Calculated properties

formula  space group  case  functional  mean atomic volume [Å^3/atom]  measured
Sr2Pd2In  C2/c  -  PET-OMat-S (machine-learned potential)  26  volume = 25.54 Å³/atom (diffraction)
SiGe3  P-6m2  under uniaxial strain of +2% in the [1-100] direction  SCAN  22  -
CuGe2SnO5  P3m1  -  rev-vdW-DF2  15  -
TaHfSe4  P-6m2  -  r2SCAN+D3(BJ)  23  -
cinnabar-type mercury telluride  -  -  PET-MAD-S 1.6 (machine-learned potential)  33  HgTe (F-43m): volume = 33.70 Å³/atom (diffraction)
GaB3As4  Imm2  at 3 GPa  r2SCAN+rVV10  18  -
Sc2O3 (scandium oxide)  R3m  under uniaxial strain of -1.2% in the [11-20] direction  PBEsol  12  unstrained Sc2O3 (Ia-3): volume = 11.96 Å³/atom (diffraction)
Na2YAuBr6  Fm-3m  -  PET-MAD-S 1.6 (machine-learned potential)  35  -